Computed values

In the lab, SiC (cubic, beta, F-43m) shows a formation enthalpy of -65.3 kJ/mol (298.15 K). With GGA-PBEsol, we obtain for SiC (P3m1) an enthalpy of formation of 0.52 eV atom⁻¹.
Calculations on KLaHfO4 (P4/nmm) with GGA-PBEsol yield an enthalpy of formation of -3.20 eV atom⁻¹.
Calculations on KAg2AsO4 (I-42m) with PBE+D3(BJ) (remark: doubtful: it includes the strain energy of another functional's geometry) yield an enthalpy of formation of -0.98 eV atom⁻¹.
With PET-OMat-S (machine-learned potential), we obtain for CoCu2Al (R-3m, #166) an enthalpy of formation of 0.06 eV atom⁻¹.
Calculations on BaZrSe3 (Pnma, #62) with PET-OMAD-S (machine-learned potential) yield an enthalpy of formation of -1.67 eV atom⁻¹.
Calculations on Ta2Nb4C3 (P-3m1, #164) with PW91 (remark: doubtful: it includes the strain energy of another functional's geometry) yield an enthalpy of formation of -0.60 eV atom⁻¹.
Calculations on TiTaRu2 (Fm-3m, #225) with revPBE yield an enthalpy of formation of -0.52 eV atom⁻¹.
With GGA-PBE, we obtain for IrPt2NiAl4 (Pmm2, #25) (remark: doubtful: it includes the strain energy of another functional's geometry) an enthalpy of formation of -0.82 eV atom⁻¹.
With GGA-PBE, we obtain for ScAlN2 (C2/m, #12) an enthalpy of formation of -1.47 eV atom⁻¹.
Calculations on Pd6GeSi2 (P-6, #174) with GGA-PBE yield an enthalpy of formation of -0.64 eV atom⁻¹.
Calculations on CdHgBe2S4 (P3m1, #156) with optB88-vdW yield an enthalpy of formation of -0.76 eV atom⁻¹.
Calculations on Y2OTe2 (P-6m2, #187) with SevenNet-0+D3(BJ) (machine-learned potential) yield an enthalpy of formation of -1.97 eV atom⁻¹.
With GGA-PBEsol, we obtain for Ta2Ir3Pt3B2 (P4mm, #99) (remark: doubtful: it includes the strain energy of another functional's geometry) an enthalpy of formation of -0.24 eV atom⁻¹.
Calculations on defect chalcopyrite CdGa2S4 with PBE+D3(BJ) (remark: doubtful: it includes the strain energy of another functional's geometry) yield an enthalpy of formation of -0.76 eV atom⁻¹.
Calculations on Ga6InAlN8 (P-42m, #111) with LDA (remark: doubtful: it includes the strain energy of another functional's geometry) yield an enthalpy of formation of -0.83 eV atom⁻¹.
With PET-OMat-S (machine-learned potential), we obtain for SbTaP2Cl2 (P-6m2) (remark: doubtful: it includes the strain energy of another functional's geometry) an enthalpy of formation of -0.38 eV atom⁻¹.
With MACE-MPA-0 (machine-learned potential), we obtain for IrCo2NiSi4 (Pm) (remark: doubtful: it relaxed to a cell whose proportions differ from the given one's by over 8%) an enthalpy of formation of -0.57 eV atom⁻¹.
Calculations on PbSc2B2S7 (R32) with r²SCAN yield an enthalpy of formation of -1.01 eV atom⁻¹.
With r²SCAN, we obtain for TiSiO4 (P321) (remark: doubtful: it includes the strain energy of another functional's geometry) an enthalpy of formation of -3.11 eV atom⁻¹.
With GGA-PBE, we obtain for B33 CuZr (remark: doubtful: it includes the strain energy of another functional's geometry) an enthalpy of formation of -0.13 eV atom⁻¹.
With GGA-PBEsol, we obtain for Pb9Si (R3m, #160) an enthalpy of formation of 0.37 eV atom⁻¹.
Calculations on Sn5Si9 (R3m, #160) with GGA-PBE (remark: doubtful: it includes the strain energy of another functional's geometry) yield an enthalpy of formation of 0.18 eV atom⁻¹.
Calculations on Cs2CdPbH6 (Fm-3m, #225) with PET-MAD-S 1.6 (machine-learned potential) yield an enthalpy of formation of -0.01 eV atom⁻¹.
With vdW-DF-cx, we obtain for HfTaC2 (R-3m, #166) (remark: doubtful: it includes the strain energy of another functional's geometry) an enthalpy of formation of -0.95 eV atom⁻¹.
With r²SCAN, we obtain for Ga4Sb3As (P-43m, #215) an enthalpy of formation of -0.26 eV atom⁻¹.
Experimentally, MgCl2 (R-3m) has a formation enthalpy of -641.7 kJ/mol, or -2.217 eV/atom (298 K, reviewed thermochemical data). Calculations on β-MgCl2 (P-3m1, #164) with PBE+D3(BJ) yield an enthalpy of formation of -2.02 eV atom⁻¹.
With SCAN, we obtain for HfVN2 (P4/mmm, #123) (spins ferromagnetic) (remark: doubtful) an enthalpy of formation of -1.64 eV atom⁻¹.
Calculations on YCd2InO5 (P6_3/mmc, #194) with r²SCAN yield an enthalpy of formation of -2.12 eV atom⁻¹.
With MACE-MPA-0 (machine-learned potential), we obtain for Nb2S5 (C2/m) an enthalpy of formation of -0.61 eV atom⁻¹.
Experimentally, CuCl (F-43m) has a formation enthalpy of -138 kJ/mol, or -0.715 eV/atom (298 K). Calculations on nantokite (CuCl) with GGA-PBE yield an enthalpy of formation of -0.42 eV atom⁻¹.
Calculations on CoHgPb4 (I422, #97) with SevenNet-0 (machine-learned potential) yield an enthalpy of formation of 0.21 eV atom⁻¹.
Calculations on Ta2HfMoSe8 (P3m1) with r²SCAN (remark: doubtful: it includes the strain energy of another functional's geometry) yield an enthalpy of formation of -0.94 eV atom⁻¹.